cubic MgNTi$_{3}$ (No. 221) was studied in DFT-PBEsol, where its volume equals 14.3 Å³ per atom.
Within r2SCAN+D3(BJ), monoclinic C$_{2}$N$_{2}$Te$_{2}$Zn (No. 12) (at 0.5 gigapascals) is found to have a volume of 21.9 Å³ per atom.
YOBr (R-3m) was studied in rev-vdW-DF2, where its volume equals 20.9 Å³ per atom.
orthorhombic Al$_{5}$InP$_{6}$ (No. 21) (-1.5% biaxial strain parallel to (001)) was studied in DFT-PBEsol, where its volume equals 20.9 Å³ per atom.
Within HSE03, orthorhombic PdPtRh$_{6}$ (No. 65) is found to have a volume of 13.9 Å³ per atom.
SrPdIn3Ga (Cm) was studied in DFT-PBEsol, where its volume equals 22.8 Å³ per atom.
Rb4WO5 (I4) was studied in SevenNet-l3i5 (machine-learned potential), where its volume equals 21.5 Å³ per atom.
cubic IrRh$_{3}$Ta$_{12}$ (No. 202) was studied in DFT-PBEsol, where its volume equals 16.7 Å³ per atom.
Experiment gives Cu (Fm-3m) a volume of 11.81 Å³/atom (diffraction). Within GFN1-xTB (tight binding), hcp Cu is found to have a volume of 14.0 Å³ per atom.
ReS4Sn (P2/m) was studied in rev-vdW-DF2, where its volume equals 20.1 Å³ per atom.
Hf2FeCd (P4/mmm) was studied in PET-OMat-S (machine-learned potential), where its volume equals 18.5 Å³ per atom.
Within SevenNet-l3i5 (machine-learned potential), triclinic Ba$_{2}$GeSiTe$_{6}$ (No. 2) (ordered P-1 structure with 0% unlike-atom pairs) is found to have a volume of 38.7 Å³ per atom.
When BiIn (P4/nmm) is measured, the volume is 29.88 Å³/atom (diffraction). Within DFT-PBEsol, hexagonal BiIn (No. 194) is found to have a volume of 30.1 Å³ per atom.
As measured, CV2 (Pbcn) has a volume of 10.99 Å³/atom (diffraction). trigonal CV$_{2}$ (No. 164) was studied in HISS, where its volume equals 10.3 Å³ per atom.
In experiments on unstrained Si3U (Pm-3m), the volume is 16.44 Å³/atom (diffraction). Within PET-OMat-S (machine-learned potential), cubic Si$_{3}$U (No. 221) (+1% biaxial strain parallel to (001)) is found to have a volume of 16.4 Å³ per atom.
tetragonal AgIn$_{4}$Ta$_{5}$ (No. 123) was studied in PET-OMat-S (machine-learned potential), where its volume equals 19.3 Å³ per atom.